- monoclinic UTi₂O₆ in C2/m, (110) face, 6.8 Å thick: DFT-PBEsol (remark: doubtful: the gap is so narrow that the bands may be crossed or inverted) computed band gap Eg 0.0 eV
- Mg3CdAsSe2I in P1: DFT-HSE06 computed band gap Eg 2.4 eV
- monoclinic CsRb₂Au₃Sb₂ in C2/m: DFT (LDA) computed band gap Eg 1.0 eV
- monoclinic FeAs₄ in C2/m: OFR2 (remark: doubtful: the gap is so narrow that the bands may be crossed or inverted) computed band gap Eg 0.0 eV
- hexagonal ordered ScSe₀.₅S₀.₅ in P6₃/mmc, (112̄0) face, 9.2 Å thick: DFT-r2SCAN computed band gap Eg 0.0 eV
- tetragonal Ir₅Rh₄ in I4/mmm, (100) face, 4.0 Å thick: DFT-PBEsol computed band gap Eg 0.0 eV
- hexagonal NbS₂ in P6̄m2: v2-sregTM computed band gap Eg 0.0 eV [experiment: NbS2 (P63/mmc): band gap = 0 eV (a metal, no gap)]
- PrCd₂, (101̄0) thin film, ~9 Å thick, outermost Cd replaced by Pb: DFT-r2SCAN computed band gap Eg 0.0 eV
- MgGe2SnSe4 in Cmmm: GW (G0W0 from r2SCAN) computed band gap Eg 0.3 eV
- Ta3V2C5 in C2/m, (100) surface, 13.3 Å film: DFT-HSE06 computed band gap Eg 0.0 eV
- rhombohedral ScGa₂CrO₆ in R3: DFT-PBEsol computed band gap Eg 1.7 eV
- monoclinic MnCoNiSe₃ in P2₁/m: PBEsol+DMFT computed band gap Eg 0.0 eV
- tetragonal Ca₂LaY in P4mm, (110) face, 7.9 Å thick: DFT-r2SCAN computed band gap Eg 0.0 eV
- MgCdZnS3 in Imm2: DFT-HSE06 computed band gap Eg 3.1 eV
- monoclinic Sr₂Sn₃O₈ in C2/m, (110) face, 11.1 Å thick: HISS computed band gap Eg 4.4 eV
- triclinic CaSn₂S₅ in P1̄, (110) face, 7.7 Å thick: HISS computed band gap Eg 2.0 eV
- orthorhombic SrMg₂In₆ in Immm, (100) face, 6.7 Å thick: DFT-HSE06 computed band gap Eg 0.0 eV
- SrNi₂Ga₂, (101) thin film, film thickness ~12 Å, plane indexed on the ordered lattice, Al replacing the outermost Ga atoms: HISS+SOC computed band gap Eg 0.0 eV
- orthorhombic HfZrGe₂O₈ in Imm2: M08-HX computed band gap Eg 7.6 eV
- tetragonal LaNiCuSi₂ in I4̄m2, (100) face, 4.1 Å thick: r2SCAN+SOC computed band gap Eg 0.0 eV
- monoclinic Ga₃AlN₂As₂ in Cm, (010) face, 3.5 Å thick: DFT-r2SCAN computed band gap Eg 2.5 eV
- rhombohedral Y₄PdZn₂Al in R3̄m, (101̄0) face, 4.3 Å thick: DFT-HSE06 computed band gap Eg 0.0 eV
- tetragonal HfZrSiGeO₈ in I4̄m2: DFT-HSE06 computed band gap Eg 6.7 eV
- RhSbSe4 in C2/m, sheet, 3 layers: HISS+SOC computed band gap Eg 1.2 eV